Calculated properties

PBE0 predicts that Pb3SnSe2S2 in Pmm2, orthorhombic (superlattice with 1/1 periodicity) has a calculated electronic band gap of 1.43 eV.
HSE06 gives Ru2NiPt8Au in Pmm2, orthorhombic (superlattice with 1/1 periodicity) a calculated electronic band gap of 0.00 eV.
HSE06 predicts that IrAl5 in P4/mmm, tetragonal has a calculated electronic band gap of 0.00 eV.
PBEsol gives ordered SrCuAl0.5Ga0.5N in P2_1/m, monoclinic (superlattice with 2/2 periodicity) a calculated electronic band gap of 0.00 eV.
HSE06 predicts that KInAs in C2/m, monoclinic has a calculated electronic band gap of 0.82 eV.
Experiment gives SnAu (B8_1, P63/mmc) a band gap of 0 eV (a metal, no gap). PBEsol gives SnAu in P6/mmm, hexagonal (superlattice with 4/4 periodicity) a calculated electronic band gap of 0.00 eV.
B3LYP predicts that ordered Ba0.5Sr0.5C2 in Cm, monoclinic (superlattice with 1/1 periodicity) has a calculated electronic band gap of 3.98 eV.
As measured, MoP2 (Cmc21) has a band gap of 0 eV (orthorhombic Cmc21, metallic, no gap). HSE06 predicts that molybdenum diphosphide (MoP2) in Cmc2_1, orthorhombic has a calculated electronic band gap of 0.00 eV.
As measured, CdSe (P63mc) has a band gap of 1.74 eV (300 K). HSE06 gives wurtzite cadmium selenide a calculated electronic band gap of 1.59 eV.
HSE06 predicts that AgPtB in P-6m2, hexagonal (superlattice with 2/2 periodicity) has a calculated electronic band gap of 0.00 eV.
r2SCAN predicts that ZrPd2Ga in P6_3/mmc, hexagonal has a calculated electronic band gap of 0.00 eV.
HSE06 gives MoTe2F in R-3m, rhombohedral a calculated electronic band gap of 0.00 eV.